## As2S3 (Pnma)
r²SCAN+rVV10 results
volume: 22.0 Å³ per atom
expt.: As2S3 (P21/c): volume 23.38 Å³/atom (diffraction)

## Sr12Nd4O15 (Im-3m)
r²SCAN results
minimum plasma frequency over polarization directions: 3.62 eV
intermediate principal plasma energy normalized to the largest: 1
solar-weighted absorptance of a planar surface: 60 %
luminous transmittance in daylight (200 nm film): 1 %
−ε1/ε2 at 555 nm: 0.19
reflectance at 555 nm: 28 %

## CaNbN2 (R-3m)
linear response in PBEsol results
λ: 1.18

## BeSiAs2 (Pmc21)
r²SCAN results
formation energy: -0.28 eV/atom

## Sr3PbTe4 (Pm-3m)
r²SCAN+rVV10 results
density: 5.60 g/cc
E_compound − E_competing phases: 6 meV/atom
atomisation energy per atom: 4.02 eV/atom

## Cs2Cu2TiSe4 (P42/mcm)
r²SCAN+rVV10 results
density: 5.20 g/cc
E_compound − E_competing phases: -61 meV/atom
atomisation energy per atom: 3.99 eV/atom

## MnAg3 (Pm-3m)
r²SCAN results
elastic shear modulus: 32 GPa
Young's modulus E: 86 GPa

## HfIr6InB (P4/mmm)
r²SCAN results
net magnetic moment μ: 0.00 Bohr magnetons per atom

## MgVS2(110) surface (P4/mmm)
r²SCAN+rVV10 results
surface formation energy: 0.77 J m-2

## NiGeO3 (R-3), temperature: 300
HSE06 results
relative contribution of four-phonon processes to the scattering of heat-carrying modes at room temperature, from the Boltzmann transport equation with HSE06: 3.1 %
Λ at κ_cum/κL = 0.5 (HSE06 phonon BTE, 300 K): 65.6 nm
κL enhancement of the isotopically pure crystal over natural abundance at room temperature in HSE06: 2.2 %

## Ca7Bi3O2 (Cmmm)
r²SCAN+rVV10 results
density: 5.30 g/cc
E_compound − E_competing phases: 114 meV/atom
atomisation energy per atom: 4.10 eV/atom
DOS at the Fermi level: 0.32 per eV per atom

## SnSb2 (P4/mmm)
G₀W₀@r²SCAN results
excited-electron lifetime at 2 eV from one-shot GW: 14.5 fs
mean free path for inelastic scattering of 2 eV electrons at the G0W0 level: 22.8 nm
mean free path for inelastic scattering of 5 eV electrons at the G0W0 level: 4.1 nm
G0W0 quasiparticle lifetime of holes 2 eV below the Fermi level: 8.9 fs
inelastic scattering length of holes at 2 eV in the G0W0 approximation: 11.0 nm

## CsInSb4 (Pnma)
r²SCAN results
bulk modulus: 21 GPa

## Hf3Al7Si2 (I-4m2)
r²SCAN results
density: 6.62 g/cc
E_compound − E_competing phases: 22 meV/atom
atomisation energy per atom: 4.88 eV/atom
DOS at the Fermi level: 0.15 per eV per atom

## PtTiO4 (Cmmm), temperature: 300
r²SCAN results
κph ∥ c (300 K, BTE, r2SCAN): 36.88 W/mK

## Be2HgP2(01-12) surface (P-3m1)
r²SCAN+rVV10 results
remark: perhaps lowered by a distortion
surface formation energy: 0.60 J m-2